DFT results

Calculations on ZrMgLi$_{2}$O$_{4}$ [I$\bar{4}$m2, no. 119] (+1.6% uniaxial deformation along [001]) with PBEsol yield a V/N of 10 Å3/atom.
With r²SCAN, we obtain for Nd2CuO4 [No. 69] a net spin moment of 0.0 μ_B/atom.
Calculations on CrLiPBr [P3m1, no. 156] (+4.5% biaxial (0001) strain at constant perpendicular cell length) with HSE06 yield a net spin moment of 0.8 μ_B/atom.
Calculations on Pd$_{11}$Fe$_{4}$Mn [Cm, no. 8] with PBE yield a computed VBM–CBM gap of 0.0 eV.
Calculations on spinel FeCr2S4 [Fd-3m] (at 8 GPa) with PBE yield a V/N of 16 Å3/atom. As measured, FeCr2S4 (Fd-3m) at ambient pressure has a volume of 17.83 Å³/atom (diffraction).
With RPBE+D3, we obtain for Al$_{2}$AsSb [P$\bar{4}$m2, no. 115] a wavenumber of the lowest-lying optical phonon at the Brillouin zone centre (negative if imaginary) of 78.36 cm^-1.
Calculations on TiO$_{2}$ [P3$_{2}$21, no. 154] with PBE yield an effective mass of electrons of 1.19 mₑ. Experiment gives TiO2 (anatase, I41/amd) an electron mass of 1 m_e (approximate).
With HSE06@PBE, we obtain for BiAgK$_{2}$ [Cmcm, no. 63] a computed VBM–CBM gap of 1.2 eV.
With LDA, we obtain for δ′-NbN a K$_{0}$ of 344 GPa. In the lab, NbN (hexagonal epsilon-NbN, P63/mmc) shows a bulk modulus of 360 GPa (powder, synchrotron XRD in diamond-anvil cell).
Calculations on AlMoN$_{2}$ [P3m1, no. 156] with PET-OMAD-S (machine-learned potential) yield a c$_{44}$ of 18.34 GPa, a Poisson's ratio (Voigt–Reuss–Hill average) of 0.414, a longitudinal wave velocity of the polycrystalline aggregate of 7.163 km/s, a transverse acoustic velocity v$_{T}$ in polycrystalline form of 2.750 km/s and a Debye temperature (elastic) of 417.2 K.
With revPBE, we obtain for Al$_{4}$P$_{3}$As [Cm, no. 8] a computed lowest direct band-gap energy E$_{dir}$ of 1.765 eV.
Calculations on a sheet of Ti$_{2}$HfSe$_{5}$Te with PBEsol yield an average nearest-neighbor distance of 2.575 angstrom, a height difference Δz between the highest and lowest atoms of 3.434 angstrom, an a of 3.554 angstrom, a cell length b of 18.70 angstrom and a mean Ti-site bond distance (CN = 6) of 2.584 angstrom.